DFT results

Mg₄CdZnO₆ (C2/m) by DFT-PBEsol -> E_form -2.21 eV atom⁻¹
CoPt₂ (Immm) by PBEsol+DMFT -> largest lasting magnetic moment of any d shell in the paramagnetic regime 1.418 μ_B, largest equal-time local magnetic moment of any d shell 1.856 μ_B, QP mass enhancement 2.526
SnPbSi₂O₈ (Cmm2) by PET-MAD-S 1.6 (machine-learned potential) -> incompressibility 213 GPa
Mo₃In (Pm-3n) by PET-OMAD-S (machine-learned potential) -> polycrystalline longitudinal sound velocity 5.915 km s⁻¹, aggregate shear-wave velocity V_S 3.158 km s⁻¹, Debye characteristic temperature from elastic data 415.6 K
MgScCu₂ (Fm-3m) by SevenNet-l3i5 (machine-learned potential) -> volume per atom 16.1 Å^3/atom
Cd₂ZnTe₃ (Imm2) by PET-OMAD-S (machine-learned potential) -> lattice thermal conductivity at room temperature, averaged over x, y and z 5.402 W/m-K, orientation-averaged phonon thermal conductivity at room temperature for isotopically pure material 5.504 W/m-K
BeHg₂Te₃ (Cmc2₁) by DFT-HSE06 -> computed VBM–CBM gap 1.19 eV
KNaZnTe₂ (I-4m2) by r2SCAN+D3(BJ)-ATM -> highest Γ-point phonon frequency of the simulation cell 251.6 cm-1
KCO₂H (Cmcm) by evGW0@r2SCAN -> computed smallest direct gap 8.783 eV
AuPd (P-6m2) by PET-OMat-S (machine-learned potential) -> E_form -0.06 eV atom⁻¹
Y₂PtAg (Amm2) by PET-OMat-S (machine-learned potential) -> VRH shear modulus G 24.03 GPa, E_Hill 65.68 GPa, Poisson's ratio (Voigt–Reuss–Hill average) 0.367, polycrystalline longitudinal sound velocity 3.668 km s⁻¹, aggregate shear-wave velocity V_S 1.682 km s⁻¹, Debye characteristic temperature from elastic data 197.0 K
SnGeSi₆ (Pmm2), at 4 gigapascals by DFT (LDA) (remark: without LO-TO splitting) -> highest optical phonon frequency at Γ 502 cm-1
In₂Al₃PAs₄ (I-4m2) by DFT (LDA) -> orientationally averaged effective hole mass (harmonic average) 0.168 mₑ, VRH shear modulus G 36.76 GPa, E_Hill 93.99 GPa, C11 128.5 GPa, C12 31.37 GPa
Na2LiAc3Sb3H3 (R32) by AK13 -> orientationally averaged effective hole mass (harmonic average) 0.657 mₑ
PdNiIn₃ (P3m1) by DFT-HSE06 -> DOS near E_F (about ±0.2 eV) 0.250 states/eV per atom
InGaSe₃ (Cc) by DFT-PBEsol (remark: doubtful) -> ⟨ε_∞⟩ 8.678, long-wavelength refractive index n_∞ averaged over polarisation directions 2.946
MgCd₂HgS₄ (Pm), uniaxial strain ∥ [001]: -2.4% by DFT-HSE06 -> computed VBM–CBM gap 2.14 eV
NiAl₇ (Fm-3m) by DFT-r2SCAN -> electrical resistivity at 300 K 9.1 μΩ-cm
Pb2CdS3 (Immm), +1.5% biaxial strain in the (001) plane by DFT-r2SCAN -> maximum first-shell Cd–neighbour separation r_max 2.992 Å, strain component in the direction normal to (001) -1.136 %
PbSe₂ (I4/mcm), biaxially strained by +0.75% in the (001) plane by DFT (LDA) -> E_strained − E_unstrained 0.867 meV per atom, average in-plane stress (σ_xx + σ_yy)/2 (tensile > 0) 0.726 GPa
W₃VC₄ (Pmm2) by DFT-HSE06 -> DOS near E_F (about ±0.2 eV) 0.326 states/eV per atom
WPd2Ag (P4/mmm) by DFT-PBEsol -> DOS near E_F (about ±0.2 eV) 0.459 states/eV per atom, Fermi-surface average of v_F 5.610 10⁵ m/s, VRH shear modulus G 81.48 GPa, E_Hill 214.9 GPa, C11 359.8 GPa, C12 95.03 GPa
GeSi₄C₄Sn (I-4), uniaxial strain ∥ [001]: -0.75% by DFT-HSE06 -> computed smallest direct gap 1.922 eV
Ta₃Al₅ (Fmm2) by DFT-HSE06 -> DOS near E_F (about ±0.2 eV) 0.438 states/eV per atom
VTiWSi₆ (P2) by DFT-PBEsol -> volume per atom 13.2 Å^3/atom
Ti₅In₃ (Cmmm) by PET-OMat-S (machine-learned potential) -> incompressibility 93 GPa
Hf₂CP (P6₃/mmc) by DFT-PBEsol -> electrical resistivity at 300 K 26.3 μΩ-cm
Pd₅In (R32), constrained to the Ag₅In lattice by DFT-HSE06 -> computed VBM–CBM gap 0.00 eV
SiGe (P-6m2) by DFT-r2SCAN (remark: without LO-TO splitting) -> highest optical phonon frequency at Γ 471 cm-1 [experiment: Si0.5Ge0.5 (diamond-type random alloy, Fd-3m): highest zone-centre phonon = 490 cm⁻¹ (film, 300 K, Raman scattering)]
Y₂Ni₂Te (P-6m2), biaxially strained by +2% in the (0001) plane by DFT-r2SCAN -> volume per atom 22.7 Å^3/atom
Mg2Zn3Se4Te (Imm2), at 6 GPa by DFT-r2SCAN -> volume per atom 23.2 Å^3/atom
Zn₅MgS₆ (C2/m) by DFT-PBEsol -> volume per atom 16.2 Å^3/atom